Computed values

With r²SCAN, we obtain for MgTiWO6 (#163) an electron mass (in the ab plane) of 4.6 m_e and an electron mass (along c) of 13 m_e.

With r2SCAN+rVV10, we obtain for KSrTbBr6 (#163) an electron mass (in the ab plane) of 2.5 m_e and an electron mass (along c) of 15 m_e.

With r2SCAN+rVV10, we obtain for Rb2Mg3S4 (Ibam) an electron mass (along a) of 0.29 m_e, an electron mass (along b) of 0.32 m_e and an electron mass (along c) of 0.33 m_e.

With r2SCAN+rVV10, we obtain for Rb2NbI5Cl (#107) an electron mass (in the ab plane) of 1.5 m_e and an electron mass (along c) of 0.92 m_e.

Calculations on NaAuUS3 (#63) with r²SCAN yield an electron mass (along a) of 2.1 m_e, an electron mass (along c) of 2.3 m_e and an electron mass (along b) of 24 m_e.

Calculations on manganous carbonate (MnCO3) (#13) with r2SCAN+U yield an electron mass (at 34° from the normal to the bc plane) of 1.0 m_e, an electron mass (along b) of 1.4 m_e and an electron mass (at 34° from c) of 3.6 m_e.

With r2SCAN+U+rVV10, we obtain for RbBiMnI6 (#149) an electron mass (in the ab plane) of 1.2 m_e and an electron mass (along c) of 0.94 m_e.

Calculations on Y3AsS6 (#36) with r²SCAN yield an electron mass (along a) of 1.1 m_e, an electron mass (along c) of 2.4 m_e and an electron mass (along b) of 3.1 m_e.

With r²SCAN, we obtain for K3Cd2OsO6 (#12) an electron mass (along a) of 0.60 m_e and an electron mass (along b) of 9.3 m_e.

Calculations on molybdenum(IV) telluride (MoTe2) (#187) with r2SCAN+rVV10 yield an electron mass (in the ab plane) of 0.68 m_e and an electron mass (along c) of 0.75 m_e.

Calculations on Sr4Sb2O9 (P21/c) with r²SCAN yield an electron mass (along b) of 0.47 m_e, an electron mass (at 7° from a) of 0.82 m_e and an electron mass (at 7° from the normal to the ab plane) of 1.1 m_e.

Calculations on K3Ho2ScTe6 (#12) with r2SCAN+rVV10 yield an electron mass (along b) of 0.49 m_e, an electron mass (at 2° from a) of 0.50 m_e and an electron mass (at 2° from the normal to the ab plane) of 0.97 m_e.

Calculations on Ag8SnSe6 (Pmn21) with r²SCAN yield an electron mass (along b) of 0.085 m_e, an electron mass (along c) of 0.097 m_e and an electron mass (along a) of 0.11 m_e. As measured, Ag8SnSe6 (Pmn21) has an electron mass of 0.2 m_e (300 K, density-of-states mass from Seebeck and Hall data).

With r2SCAN+rVV10, we obtain for C18H14N2O3 (#2) an electron mass (at 5° from b) of 5.9 m_e and an electron mass (at 17° from the normal to the bc plane) of 20 m_e.

With r2SCAN+rVV10, we obtain for C4H12CuN10O8 (#14) an electron mass (along b) of 8.3 m_e, an electron mass (along [10−1]) of 9.2 m_e and an electron mass (at 27° from the normal to the bc plane) of 19 m_e.

Calculations on Cs2NbF7 (C2/c) with r²SCAN yield an electron mass (at 2° from c) of 11 m_e and an electron mass (along b) of 48 m_e.

With r²SCAN, we obtain for LiTl(SeO4)2 (C2/m) an electron mass (along b) of 0.39 m_e, an electron mass (at 18° from a) of 0.63 m_e and an electron mass (at 18° from the normal to the ab plane) of 0.78 m_e.

Calculations on VN2F4 (#10) with r2SCAN+U+rVV10 yield an electron mass (along b) of 19 m_e and an electron mass (along a) of 48 m_e.

With r2SCAN+rVV10, we obtain for palladium(IV) oxide (PdO2) (#164) an electron mass (in the ab plane) of 0.75 m_e and an electron mass (along c) of 0.95 m_e.

Calculations on Tl2(SH)Br (#11) with r2SCAN+rVV10 yield an electron mass (along b) of 0.25 m_e, an electron mass (at 9° from the normal to the ab plane) of 0.30 m_e and an electron mass (at 9° from a) of 0.49 m_e.

Calculations on Sr2MnPaO6 (#139) with r2SCAN+U yield an electron mass (in the ab plane) of 1.6 m_e.

With r2SCAN+rVV10, we obtain for C15H13FO3S (P-1) an electron mass (along a) of 1.5 m_e.

With r2SCAN+U, we obtain for Sr3LaMn2Ti2O12 (#1) an electron mass (at 29° from [1−1−1]) of 1.9 m_e, an electron mass (at 19° from [111]) of 3.8 m_e and an electron mass (at 25° from [01−1]) of 14 m_e.

With r2SCAN+U, we obtain for BiNi2ScO6 (#146) an electron mass (in the ab plane) of 0.54 m_e and an electron mass (along c) of 0.65 m_e.